Calculated properties

rocksalt sodium fluoride by DFT-PBEsol (remark: without LO-TO splitting) -> highest-frequency Γ mode without LO–TO splitting 240 1/cm [experiment: highest zone-centre phonon 250.5 cm⁻¹]
C₂CrMo₂Nb (space group P3m1) by PET-OMat-S (machine-learned potential) (remark: without LO-TO splitting) -> highest-frequency Γ mode without LO–TO splitting 649 1/cm
GeS₂Sb₂Te₂ (space group R3m) by rVV10 (remark: without LO-TO splitting) -> highest-frequency Γ mode without LO–TO splitting 224 1/cm
RbNiCl3 (space group P63/mmc), -2.25% biaxial strain in the (0001) plane, other dimensions held by SevenNet-l3i5 (machine-learned potential) (remark: without LO-TO splitting) -> highest-frequency Γ mode without LO–TO splitting 288 1/cm
B2 CoFe by DFT-PBEsol (remark: doubtful; without LO-TO splitting) -> highest-frequency Γ mode without LO–TO splitting 249 1/cm
ordered Ti₀.₅Hf₀.₅Fe₂ (space group F4̄3m) by PET-OMat-S (machine-learned potential) (remark: without LO-TO splitting) -> highest-frequency Γ mode without LO–TO splitting 369 1/cm
cubic NbO₃Sr by DFT-PBE (remark: without LO-TO splitting) -> highest-frequency Γ mode without LO–TO splitting 579 1/cm
ordered In₀.₅Ga₀.₅AlO₃ (space group Cm), biaxially strained by -2% in the (010) plane by DFT-PBEsol (remark: without LO-TO splitting) -> highest-frequency Γ mode without LO–TO splitting 811 1/cm
Ti2P2As3Cl3 (space group Cm) by DFT (LDA) (remark: without LO-TO splitting) -> highest-frequency Γ mode without LO–TO splitting 488 1/cm
ordered Ge₁.₅Si₁.₅N₄ (space group P6̄), under biaxial strain of +1.5% in the (0001) plane, other dimensions fixed by DFT-PBE (remark: without LO-TO splitting) -> highest-frequency Γ mode without LO–TO splitting 923 1/cm
B1 magnesium monoxide by DFT-PBEsol (remark: without LO-TO splitting) -> highest-frequency Γ mode without LO–TO splitting 393 1/cm [experiment: highest zone-centre phonon 396 cm⁻¹ (rocksalt, single crystal, 300 K, infrared spectroscopic ellipsometry)]
C₂TaW (space group P3̄m1) by SevenNet-l3i5 (machine-learned potential) (remark: without LO-TO splitting) -> highest-frequency Γ mode without LO–TO splitting 516 1/cm
Co5Pd (space group R32) by EAM (force field) (remark: without LO-TO splitting) -> highest-frequency Γ mode without LO–TO splitting 298 1/cm
ordered Hg₀.₂₅Zn₀.₇₅S (space group P3m1), under biaxial strain of +1.5% in the (0001) plane, other dimensions fixed by DFT-PBE (remark: without LO-TO splitting) -> highest-frequency Γ mode without LO–TO splitting 310 1/cm
MgGeN2 (space group P3m1) by PET-OMat-S (machine-learned potential) (remark: without LO-TO splitting) -> highest-frequency Γ mode without LO–TO splitting 788 1/cm
calcium difluoride (space group Fm3̄m), biaxially strained by -1% in the (111) plane by DFT-r2SCAN (remark: without LO-TO splitting) -> highest-frequency Γ mode without LO–TO splitting 333 1/cm [experiment: unstrained CaF2 (fluorite, Fm-3m): highest zone-centre phonon 320 cm⁻¹ (Raman spectroscopy)]